Calculated properties

Calculations on trigonal Sc2GaN3 in P-3m1, No. 164 with MACE-MPA-0 (machine-learned potential) yield a formation energy of -1.32 eV/atom.
Calculations on trigonal AlIn2ScN4 in P3m1, No. 156 with PET-MAD-S 1.6 (machine-learned potential) yield a lowest optical phonon at the zone centre (negative if imaginary) of 70.14 cm⁻¹.
Calculations on orthorhombic MoW in Cmmm, No. 65 with r²SCAN yield a density of states within about 0.2 eV of the Fermi level of 0.477 states/eV per atom and a mean Fermi velocity of 8.068 10⁵ m/s.
With GGA-PBE, we obtain for B2 AlFe (+2.4% biaxial strain in (001), no Poisson relaxation) (remark: without LO-TO splitting) a highest zone-center phonon of 320 cm-1.
Calculations on orthorhombic TiV2HfSi4 in Pmm2, No. 25 (under 10 GPa) with DFT-LDA yield a density of states within about 0.2 eV of the Fermi level of 0.614 states/eV per atom.
Calculations on tetragonal Ga2CuAgSe4 in I-4, No. 82 (under 6 GPa) with GGA-PBEsol yield a volume of 21.4 Å³/atom.
With PBE+D3(BJ), we obtain for hexagonal InS in P-6m2, No. 187 (at the lattice parameters of InSe) a mean distance to the nearest neighbour of 2.579 Å and a mean distance from the S site to its 3 nearest neighbours of 2.579 Å.
With GGA-PBE, we obtain for rock salt NaH a bulk modulus of 23 GPa. As measured, it has a bulk modulus of 19 GPa (NaCl).
With PBE+U, we obtain for monoclinic MnBeKF6 in P2_1/m, No. 11 a formation energy of -3.10 eV/atom.
Calculations on δ-V2O5 with GGA-PBE yield a formation energy of -2.15 eV/atom. Experiment gives V2O5 (Pmmn) a formation enthalpy of -380 kcal/mol (298 K).
With DFT-LDA, we obtain for FeCoB2 in P21/m (+2% uniaxial strain along [100]) a density of states within about 0.2 eV of the Fermi level of 0.637 states/eV per atom, a spin polarisation near the Fermi level of -68.48 % and a largest spin moment on one atom of 1.208 μB.
Calculations on HfW2MoN4 in P-3m1 (-1.5% biaxial strain in the (10-10) plane) with GGA-PBE yield a theoretical band gap of 0.00 eV.
Calculations on rhombohedral Fe2BiAlO6 in R3, No. 146 (uniaxial [0001] strain of -3%) with GGA-PBEsol yield a mean transverse strain of 0.795 %.
With GGA-PBE, we obtain for cubic HfO2 in Fm-3m a formation energy of -3.46 eV/atom. Experimentally, HfO2 (monoclinic, P21/c) has a formation enthalpy of -1117.6 kJ/mol (298 K, combustion calorimetry).
Calculations on orthorhombic NbTaLu2O8 in Immm, No. 71 with MACE-MPA-0 (machine-learned potential) yield a volume of 13.0 Å³/atom.
With SevenNet-0 (machine-learned potential), we obtain for orthorhombic SnTi2Ba3O9 in Cmmm, No. 65 (uniaxial [100] strain of +1.2%) a volume of 13.7 Å³/atom.
With GGA-PBE, we obtain for an isolated sheet of In6Se5S (biaxial in-plane strain ε = +1%) (remark: doubtful) an ionization potential of 5.91 eV.
Calculations on Cd6Te5Se in P31m (+2.4% biaxial strain in the (0001) plane) with HSE06@PBE yield a theoretical band gap of 1.11 eV.
Calculations on MoCSi in I4mm (+2% biaxial strain in the (001) plane) with PET-MAD-S 1.6 (machine-learned potential) yield a volume of 12.7 Å³/atom.
With MACE-MPA-0 (machine-learned potential), we obtain for tetragonal FeCaF4 in I4/mcm, No. 140 (+2.4% equibiaxial strain in (001)) a volume of 13.8 Å³/atom.
With GGA-PBE, we obtain for orthorhombic Zr2SiGe in Immm, No. 71 a volume of 18.9 Å³/atom.
With GGA-PBEsol, we obtain for orthorhombic Cr4FeMgO8 in Imm2, No. 44 (+1.5% uniaxial deformation along [100], cell otherwise fixed) a largest spin moment on one atom of 3.545 μB.
Calculations on rhombohedral AlBN2 in R3m, No. 160 (uniaxial [0001] strain of -0.5%) with SCAN yield an electron effective mass of 0.42 m_e.
Calculations on tetragonal SnZnLi2Se4 in I-4, No. 82 with GGA-PBE yield a hole mass (harmonic mean over directions) of 0.431 m_e.
With PBEsol+D3(BJ), we obtain for an isolated sheet of CuI (uniaxial strain of -3% in the sheet plane, transverse to the shortest primitive vector) an ionization potential of 4.53 eV.
With DFT-LDA, we obtain for a sheet of SnMoSe4 (+0.8% uniaxial strain in its plane, at right angles to a shortest lattice vector) (remark: doubtful) an energy relative to the unstrained cell of 0.270 meV/atom.
Calculations on trigonal Mg2CaSb2 in P-3m1, No. 164 with PET-OMat-S (machine-learned potential) yield a volume of 28.9 Å³/atom. When Mg2CaSb2 (P-3m1) is measured, the volume is 28.51 Å³/atom (diffraction).
Calculations on tetragonal SrFCl in P4/nmm, No. 129 with MS2 (remark: doubtful: it includes the strain energy of another functional's geometry) yield a formation energy of -3.32 eV/atom.
Calculations on CrPI in P-6m2 with r²SCAN+rVV10 yield a theoretical band gap of 0.00 eV.
Calculations on orthorhombic B4N3P in Amm2, No. 38 with rVV10 (remark: doubtful) yield a hole mass (harmonic mean over directions) of 0.489 m_e.
Calculations on orthorhombic AlIrTa2 in Pmmm, No. 47 (at the lattice parameters of Ta2CuAl) with GGA-PBEsol (remark: doubtful) yield a mean Fermi velocity of 4.156 10⁵ m/s.
With GGA-PBE, we obtain for hexagonal AgCo in P-6m2, No. 187 (uniaxial [11-20] strain of -1%) a magnetic moment of 0.87 μB/atom.